compound  symmetry  system  theory  remark  result  experimental value
Ba3ZrTi2O9  Amm2, No. 38  neutral Zr antisite on the Ti site (Zr_Ti), 30-atom simulation cell, with respect to the elemental phases  DFT-LDA  doubtful: it includes the strain energy of another functional's geometry  formation enthalpy -0.9 eV  -
Mg2ZnAl2Si3N8  Pm, No. 6  -  SevenNet-l3i5 (machine-learned potential)  -  GH 95.21 GPa; E_Hill 241.8 GPa; frequency of the highest optical mode at Γ in the computed cell 959.1 cm-1; mixing enthalpy with respect to Pm Zn3Al2Si3N8 and Pm Mg3Al2Si3N8 0.161 meV atom⁻¹  -
Pt2Ga3  P-3m1, No. 164  -  r2SCAN+rVV10  -  density of states within about 0.4 eV of the Fermi energy 0.207 states/eV per atom  -
Ba5SrO6  C2/m, No. 12  neutral O monovacancy (V_O) (next to 4 Ba and 2 Sr), 24-atom simulation cell, with respect to the elemental phases  MACE-MPA-0 (machine-learned potential)  -  formation enthalpy 5.3 eV  -
B2 FeAl  -  -  DFT (PBE)  -  density of states within about 0.4 eV of the Fermi energy 1.090 states/eV per atom; spin polarisation of the electronic states near the Fermi level -66.02 %; maximum atom-resolved spin moment 0.726 Bohr magnetons  ordered moment = 0 μB (for Fe)
ZrCl  R-3m, No. 166  -  LDA (VWN)  doubtful  density of states within about 0.2 eV of the Fermi energy 0.248 states/eV per atom  -
Ni3IrSi4  Pm, No. 6  As at the Si position (As_Si) (site 4 of 4), on 1 of 16 sublattice sites  DFT (PBE)  -  density of states within about 0.4 eV of the Fermi energy 0.302 states/eV per atom  -
ZrTaSnS6  Cm, No. 8  -  PBE+D3(BJ)  -  density of states within about 0.2 eV of the Fermi energy 0.244 states/eV per atom  -
MnP-type NiSi (001) surface  Pnma, No. 62  t_film = 11.0 Å  DFT (PBEsol)  -  mean NN distance 2.259 Å; height difference between the highest and lowest nuclei in the film 9.540 Å; shortest interatomic distance 2.224 Å  -
AgCuIn4 (100) surface  I422, No. 97  t_film = 10.2 Å  SevenNet-0 (machine-learned potential)  -  γ_surf 0.4 J/m^2  -
Co3NiSi8  I4/mmm, No. 139  neutral interstitial O atom (O_i), 24-atom supercell  DFT (PBE)  -  density of states within about 0.4 eV of the Fermi energy 0.238 states/eV per atom  -
Ti5SnN6  C2/m, No. 12  neutral Ti monovacancy (V_Ti) (site 3 of 3), 24-atom simulation cell, with respect to the elemental phases  DFT (PBE)  -  formation enthalpy 2.3 eV  -
TaVC2 (11-20) surface  R-3m, No. 166  t_film = 7.7 Å  BLYP  -  work function 3.5 eV  -
GeSb2S2Te2  R3m, No. 160  2D form, 1L  optB88-vdW  doubtful  E_vac − E_VBM 4.3 eV  -
B11 TiAg (110) surface  P4/nmm, No. 129  t_film = 4.1 Å  WC  doubtful: it includes the strain energy of another functional's geometry  γ_surf 1.7 J/m^2  -
KYC4 (010) surface  C2/m, No. 12  t_film = 9.7 Å  DFT-LDA  doubtful: it includes the strain energy of another functional's geometry  γ_surf 0.8 J/m^2  -
Fe2PtNi3  P4/mmm  -  MACE-MPA-0 (machine-learned potential)  -  bulk modulus B0 194 GPa  -
CoPt  -  (001)-oriented film, t_film ≈ 9 Å, surface ∥ parent {10-10}_hex, Fe replacing the outermost Pt  DFT (PBEsol)  -  density of states within about 0.2 eV of the Fermi energy 0.960 states/eV per atom; spin polarisation of the electronic states near the Fermi level -61.88 %; maximum atom-resolved spin moment 2.915 Bohr magnetons  -
BeAlB (110) surface  F-43m, No. 216  t_film = 8.7 Å  DFT (PBEsol)  -  γ_surf 2.0 J/m^2  -
anatase TiO2  I41/amd  -  MACE-MPA-0 (machine-learned potential)  -  GH 55.69 GPa; E_Hill 151.1 GPa; elastic tensor component C11 287.4 GPa; elastic tensor component C12 160.2 GPa; elastic tensor component C13 137.1 GPa; elastic tensor component C33 190.8 GPa  TiO2 (phase not stated): Young's modulus = 282 GPa; TiO2 (rutile, P42/mnm): shear modulus = 110 GPa (298 K)
Cd2HgSeTe2 (11-20) surface  P3m1, No. 156  t_film = 9.0 Å  HSE06 hybrid DFT  -  calculated smallest valence-to-conduction band gap at the same k-point 1.758 eV  -
SrCuSb  P63/mmc, No. 194  Se at the Sb position (Se_Sb), on 1 of 8 sublattice sites  SevenNet-l3i5 (machine-learned potential)  -  substitutional energy -0.8 eV  -
HfZrSe2Te2  -  2D form  DFT (PBEsol)  -  unit-cell parameter a 3.802 Å; b lattice parameter 6.589 Å; mean NN distance 2.722 Å; height difference Δz between the highest and lowest atoms 3.363 Å; mean bond length at the Zr site for 6-fold coordination 2.777 Å  -
In3GaTe4  I-42m  (100) surface, 8.3 Å film  DFT (PBE)  -  CBM depth below vacuum 4.5 eV  -
W  Pm-3n  (001) surface, 3.1 Å film  DFT (PBEsol)  -  mean NN distance 2.419 Å; height difference between the highest and lowest nuclei in the film 2.256 Å; shortest interatomic distance 2.256 Å  -
NbSSe  R3m, No. 160  2D form, 1L  optB88-vdW  -  density of states within about 0.2 eV of the Fermi energy 0.930 states/eV per atom  -
Al2GaP3  Cmc21  -  PET-OMat-S (machine-learned potential)  -  E_form -0.6 eV atom⁻¹  -
PdNiSi2  P21/m, No. 11  -  DFT (PBEsol)  -  volume 13 Å³/atom  -
corundum-type In2O3  R-3c  (10-11) surface, 9.1 Å film  DFT (PBEsol)  -  mean NN distance 2.066 Å; height difference between the highest and lowest nuclei in the film 8.719 Å; shortest interatomic distance 1.987 Å  -
ZnSiN2  P3m1  (11-20) surface, 7.7 Å film  HSE06@PBE  -  calculated smallest valence-to-conduction band gap at the same k-point 2.459 eV  -
InGaSe2  P3m1, No. 156  2D form, 2 monolayers  PBE+D3(BJ)  -  E_vac − E_VBM 5.7 eV  -
TaVN2 (11-20) surface  P-6m2, No. 187  t_film = 4.3 Å  PET-MAD-S 1.6 (machine-learned potential)  -  γ_surf 3.4 J/m^2  -